DFT results

compound	symmetry	case	method	remark	result	experiment
LaZn3In	No. 12	substitutional Cd on the Zn site (CdZn) (4-fold site), 1 of 18 replaced	r²SCAN	-	ΔE_sub 0.06 eV	-
NaCN4H3O	No. 51	-	HSE06+D3	-	lattice parameter a 6.324 Å; lattice parameter b 5.793 Å; lattice parameter c 5.584 Å; calculated density 1.787 g/cm^3; average nearest-neighbor distance 1.272 Å; average spacing between adjacent layers 5.584 Å	a = 6.4, b = 5.837, c = 5.608 Å (low-temperature X-ray diffraction, on the paper's own axes)
cubic perovskite barium stannate	-	substitutional P on the Sn site (PSn), 1 of 8 replaced	GGA-PBEsol	doubtful	total spin moment m_s of the cell 0.346 μ_B; largest single-site spin moment (m_max) 0.037 μ_B	-
YZrTiNi9	No. 160	-	r²SCAN	-	N(E) within ~0.4 eV of E_F 1.026 states/eV per atom; G_VRH 74.13 GPa; VRH Young's modulus 195.7 GPa; mixing energy relative to YZr2Ni9 and YTi2Ni9 in the R-3m structure -1.012 meV/atom; Poisson's ratio (Hill) 0.320; polycrystalline longitudinal sound velocity 5.902 km/s	-
WC-type molybdenum monocarbide	-	substitutional Pd on the Mo site (PdMo), 1 of 18 replaced	rev-vdW-DF2	doubtful: it includes the strain energy of another functional's geometry	ΔE_sub 3.30 eV	-
Sc2MnGe2	No. 127	-	HSE	not the ground state	calculated band gap 0.00 eV	-
MgCdI4	No. 10	two-dimensional crystal, 2 ML	LDA	-	calculated minimum direct band gap 2.176 eV	-
PtIn2	-	(101) film, about 11 Å thick, with Cd for the outermost In	GGA-PBEsol	-	average nearest-neighbor distance 2.737 Å; thickness t measured between outermost atomic centres 9.101 Å; shortest interatomic distance between a substituted site and the remainder of the film 2.708 Å	-
In5PAs2Sb2	No. 44	(100) slab, film thickness 4.4 Å	r²SCAN	-	average nearest-neighbor distance 2.599 Å; film thickness measured between the outermost atomic centers 3.512 Å; closest atom–atom distance 2.492 Å	-
niobium diphosphide	No. 12	(010) slab, film thickness 4.9 Å	HSE	doubtful: it includes the strain energy of another functional's geometry	surface energy σ 2.07 J m⁻²	-
RbCrF6	R-3	(11-20) surface, 3.8 Å film	rMS-RPBEl	-	ionization potential 7.55 eV	-
ZrPS	No. 12	substitutional Br on the S site (BrS), 1 of 10 replaced	GGA-PBEsol	-	ΔE_sub 0.30 eV	-
Cs3H2F	No. 71	(001) slab, film thickness 19.6 Å	BLYP	doubtful	calculated band gap 2.53 eV	-
MgZnSe2	Pna21	(010) surface, 8.2 Å film	HSE	-	average nearest-neighbor distance 2.442 Å; film thickness measured between the outermost atomic centers 6.605 Å; closest atom–atom distance 2.376 Å	-
MnRh6Al5	No. 65	(010) slab, film thickness 6.3 Å	LDA	-	magnetization M 0.34 Bohr magnetons per atom	-
SrIrGaO6	No. 149	(11-20) slab, film thickness 10.3 Å	HSE	-	calculated minimum direct band gap 0.906 eV	-
Cu2VSe3S	No. 8	-	MS0	doubtful: it includes the strain energy of another functional's geometry	E_f -0.40 eV/atom	-
MgLaAgIn	No. 216	substitutional Cd on the In site (CdIn), 1 of 8 replaced	r²SCAN	-	ΔE_sub 0.24 eV	-
Sn4BiTe5	I4/m	(110) surface, 14.1 Å film	LDA	-	work function Φ 3.98 eV	-
Mn2Ag2AlS6	-	(010) film, about 10 Å thick (on the ordered crystal's own axes), with O for the outermost S	GGA-PBEsol	-	largest single-site spin moment (m_max) 2.620 μ_B	-
alumina	No. 14	(010) slab, film thickness 6.0 Å	HSE12s	-	calculated minimum direct band gap 5.875 eV	bulk Al2O3 (α, R-3c): band gap 8.7 eV (single crystal)
NiBiO4	No. 109	(110) slab, film thickness 7.1 Å	HISS	-	largest single-site spin moment (m_max) 1.026 μ_B	-
Fe4Ni	No. 166	(10-11) slab, film thickness 4.2 Å	r²SCAN	-	N(E) within ~0.2 eV of E_F 0.890 states/eV per atom; electron spin polarization in an energy window around E_F -66.60 %; largest single-site spin moment (m_max) 3.087 μ_B	-
SrZrPdTe3	P21/m	Fe substituting for Pd, 1 in 4	r²SCAN	-	ΔE_sub 1.17 eV	-